{"compound": "AgCuAl2", "space_group": "R3m, No. 160", "method": "SevenNet-0 (machine-learned potential)", "modulus of rigidity (Hill average) [GPa]": 30.49, "polycrystalline Young's modulus (Hill) [GPa]": 83.55, "C11 [GPa]": 136.2, "C12 [GPa]": 86.08, "C13 [GPa]": 86.01, "C33 [GPa]": 187.9}
{"compound": "Li4ZrTiSi2O10", "space_group": "P4mm, No. 99", "method": "rigid-ion Morse (force field)", "remark": "doubtful: it relaxed to a cell whose proportions differ from the given one's by over 8%", "modulus of rigidity (Hill average) [GPa]": 93.31, "polycrystalline Young's modulus (Hill) [GPa]": 236.6, "highest Γ-point phonon frequency of the simulation cell [cm-1]": 1013, "formation energy referenced to the P4/nmm phases of Li2TiSiO5 and Li2ZrSiO5 [meV/atom]": 10.59, "Poisson's ratio (Voigt–Reuss–Hill average)": 0.268, "v_L (polycrystal) [km s⁻¹]": 9.281}
{"compound": "In2AlGaSb4", "space_group": "Pm, No. 6", "method": "PET-OMAD-S (machine-learned potential)", "modulus of rigidity (Hill average) [GPa]": 21.13, "polycrystalline Young's modulus (Hill) [GPa]": 54.87, "highest Γ-point phonon frequency of the simulation cell [cm-1]": 296.1, "formation energy referenced to the Pmn21 phases of InGaSb2 and InAlSb2 [meV/atom]": 0.906, "Poisson's ratio (Voigt–Reuss–Hill average)": 0.298, "theoretical Vickers hardness (H_v, empirical model) [GPa]": 3.190}
{"compound": "Co3Au", "space_group": "Pm-3m, No. 221", "method": "MACE-MPA-0 (machine-learned potential)", "modulus of rigidity (Hill average) [GPa]": 83.72, "polycrystalline Young's modulus (Hill) [GPa]": 217.5, "C11 [GPa]": 251.9, "C12 [GPa]": 144.1, "C44 [GPa]": 112.5, "Poisson's ratio (Voigt–Reuss–Hill average)": 0.299}
{"compound": "Al4SbAs3", "space_group": "P-43m", "method": "PET-OMat-S (machine-learned potential)", "modulus of rigidity (Hill average) [GPa]": 35.70, "polycrystalline Young's modulus (Hill) [GPa]": 89.84, "C11 [GPa]": 94.58, "C12 [GPa]": 45.54, "C44 [GPa]": 45.93, "Poisson's ratio (Voigt–Reuss–Hill average)": 0.258}
{"compound": "Ag4Bi4Se7S", "space_group": "R3m, No. 160", "method": "PET-OMat-S (machine-learned potential)", "modulus of rigidity (Hill average) [GPa]": 16.80, "polycrystalline Young's modulus (Hill) [GPa]": 45.73, "highest Γ-point phonon frequency of the simulation cell [cm-1]": 181.3, "formation energy referenced to the R-3m phases of AgBiSe2 and AgBiS2 [meV/atom]": 1.987, "Poisson's ratio (Voigt–Reuss–Hill average)": 0.361, "v_L (polycrystal) [km s⁻¹]": 3.163}
{"compound": "Ta3V3B4", "space_group": "P2/m", "method": "PET-OMAD-S (machine-learned potential)", "modulus of rigidity (Hill average) [GPa]": 174.3, "polycrystalline Young's modulus (Hill) [GPa]": 422.1, "Poisson's ratio (Voigt–Reuss–Hill average)": 0.211}
{"compound": "Tl4In3GaSe8", "space_group": "P-42m, No. 111", "method": "PET-OMAD-S (machine-learned potential)", "modulus of rigidity (Hill average) [GPa]": 13.27, "polycrystalline Young's modulus (Hill) [GPa]": 34.36, "highest Γ-point phonon frequency of the simulation cell [cm-1]": 239.8, "formation energy referenced to the I4/mcm phases of TlInSe2 and TlGaSe2 [meV/atom]": 3.276, "Poisson's ratio (Voigt–Reuss–Hill average)": 0.295, "v_L (polycrystal) [km s⁻¹]": 2.511}
{"compound": "Sn2CGe", "space_group": "P63mc, No. 186", "method": "PET-OMat-S (machine-learned potential)", "modulus of rigidity (Hill average) [GPa]": 29.05, "polycrystalline Young's modulus (Hill) [GPa]": 75.41, "C11 [GPa]": 91.78, "C12 [GPa]": 42.07, "C13 [GPa]": 42.61, "C33 [GPa]": 127.1}
{"compound": "Si2SnGe", "space_group": "Pmm2", "method": "PET-OMat-S (machine-learned potential)", "modulus of rigidity (Hill average) [GPa]": 39.44, "polycrystalline Young's modulus (Hill) [GPa]": 97.50, "formation energy referenced to the Pmma phases of SiGe and SiSn [meV/atom]": 13.36}
{"compound": "YGaO3", "space_group": "R32, No. 155", "method": "PBEsol", "modulus of rigidity (Hill average) [GPa]": 64.29, "polycrystalline Young's modulus (Hill) [GPa]": 171.7, "C11 [GPa]": 290.7, "C12 [GPa]": 149.1, "C13 [GPa]": 122.7, "C33 [GPa]": 216.2}
{"compound": "ordered Ta0.2Nb0.8N", "space_group": "P-6m2, No. 187", "method": "PET-OMAD-S (machine-learned potential)", "modulus of rigidity (Hill average) [GPa]": 189.7, "polycrystalline Young's modulus (Hill) [GPa]": 470.0, "C11 [GPa]": 524.5, "C12 [GPa]": 175.1, "C13 [GPa]": 157.7, "C33 [GPa]": 685.6}
{"compound": "Fe2CoPd", "space_group": "Pmma, No. 51", "method": "PET-OMat-S (machine-learned potential)", "modulus of rigidity (Hill average) [GPa]": 53.62, "polycrystalline Young's modulus (Hill) [GPa]": 145.3, "highest Γ-point phonon frequency of the simulation cell [cm-1]": 298.5, "Poisson's ratio (Voigt–Reuss–Hill average)": 0.355, "v_L (polycrystal) [km s⁻¹]": 5.131, "polycrystalline transverse sound velocity [km s⁻¹]": 2.436}
{"compound": "ordered Ta0.8Nb0.2C", "space_group": "C2/m, No. 12", "method": "PET-OMAD-S (machine-learned potential)", "modulus of rigidity (Hill average) [GPa]": 153.5, "polycrystalline Young's modulus (Hill) [GPa]": 393.6}
{"compound": "gallium(III) phosphide", "method": "LDA", "modulus of rigidity (Hill average) [GPa]": 56.44, "polycrystalline Young's modulus (Hill) [GPa]": 140.1, "C11 [GPa]": 143.2, "C12 [GPa]": 63.65, "C44 [GPa]": 71.35, "Poisson's ratio (Voigt–Reuss–Hill average)": 0.241, "expt.": "shear modulus = 58 GPa (zincblende, isotropic polycrystal average), Young's modulus = 140 GPa, C11 = 142 GPa (293 K), C12 = 62.53 GPa (zincblende, single crystal, 300 K, n-type, 1-8e16 cm-3), C44 = 70.47 GPa (single crystal, 300 K), Poisson's ratio = 0.244 (isotropic average of measured elastic constants)"}
{"compound": "Mo3SeS5", "space_group": "Cm", "method": "MACE-MPA-0+D3(BJ) (machine-learned potential)", "modulus of rigidity (Hill average) [GPa]": 46.04, "polycrystalline Young's modulus (Hill) [GPa]": 114.8}
{"compound": "ZrVS8", "space_group": "P422", "method": "SevenNet-l3i5 (machine-learned potential)", "modulus of rigidity (Hill average) [GPa]": 23.39, "polycrystalline Young's modulus (Hill) [GPa]": 61.04, "C11 [GPa]": 99.08, "C12 [GPa]": 49.81, "C13 [GPa]": 17.16, "C33 [GPa]": 104.7}
{"compound": "Se", "space_group": "C2", "method": "r2SCAN+rVV10", "modulus of rigidity (Hill average) [GPa]": 11.45, "polycrystalline Young's modulus (Hill) [GPa]": 29.03, "Poisson's ratio (Voigt–Reuss–Hill average)": 0.268, "expt.": "Se (amorphous): shear modulus = 3.69 GPa (derived from measured elastic constants), Young's modulus = 10.3 GPa (293 K), Poisson's ratio = 0.343 (ultrasonic)"}
{"compound": "CaAsP2", "space_group": "C2/m", "method": "PET-OMAD-S (machine-learned potential)", "modulus of rigidity (Hill average) [GPa]": 30.00, "polycrystalline Young's modulus (Hill) [GPa]": 75.11, "highest Γ-point phonon frequency of the simulation cell [cm-1]": 428.8, "formation energy referenced to the C2/m phases of CaAs3 and CaP3 [meV/atom]": 33.07, "Poisson's ratio (Voigt–Reuss–Hill average)": 0.252, "v_L (polycrystal) [km s⁻¹]": 4.996}
{"compound": "TiNbCN", "space_group": "I-4m2, No. 119", "method": "PET-OMAD-S (machine-learned potential)", "modulus of rigidity (Hill average) [GPa]": 166.5, "polycrystalline Young's modulus (Hill) [GPa]": 413.6, "highest Γ-point phonon frequency of the simulation cell [cm-1]": 717.5, "formation energy referenced to the P4/mmm phases of TiNbN2 and TiNbC2 [meV/atom]": -39.50, "Poisson's ratio (Voigt–Reuss–Hill average)": 0.242, "v_L (polycrystal) [km s⁻¹]": 8.516, "expt.": "TiNbCN (alloy, Fm-3m): Young's modulus = 460 GPa (sound velocity), Poisson's ratio = 0.22 (sound velocity)"}
{"compound": "Ga6PN5", "space_group": "Cm, No. 8", "method": "MACE-MPA-0 (machine-learned potential)", "modulus of rigidity (Hill average) [GPa]": 19.31, "polycrystalline Young's modulus (Hill) [GPa]": 50.92, "highest Γ-point phonon frequency of the simulation cell [cm-1]": 351.3, "formation energy referenced to the R-3m phases of GaP and GaN [meV/atom]": 37.92}
{"compound": "MgCdInGa3O8", "space_group": "R3m, No. 160", "method": "SevenNet-l3i5 (machine-learned potential)", "modulus of rigidity (Hill average) [GPa]": 55.60, "polycrystalline Young's modulus (Hill) [GPa]": 148.4, "highest Γ-point phonon frequency of the simulation cell [cm-1]": 662.9, "formation energy referenced to the R-3m phases of Mg2InGa3O8 and Cd2InGa3O8 [meV/atom]": 11.25, "Poisson's ratio (Voigt–Reuss–Hill average)": 0.335, "v_L (polycrystal) [km s⁻¹]": 6.208}
{"compound": "Zn3STe2", "space_group": "Cm, No. 8", "method": "Stillinger-Weber (force field)", "modulus of rigidity (Hill average) [GPa]": 32.09, "polycrystalline Young's modulus (Hill) [GPa]": 85.52, "Poisson's ratio (Voigt–Reuss–Hill average)": 0.333, "v_L (polycrystal) [km s⁻¹]": 4.934, "polycrystalline transverse sound velocity [km s⁻¹]": 2.471, "θ_D from the mean sound velocity [K]": 280.5}
{"compound": "Sn2Si2GeC3", "space_group": "Cm", "method": "PET-MAD-S 1.6 (machine-learned potential)", "modulus of rigidity (Hill average) [GPa]": 47.39, "polycrystalline Young's modulus (Hill) [GPa]": 122.9, "highest Γ-point phonon frequency of the simulation cell [cm-1]": 855.1}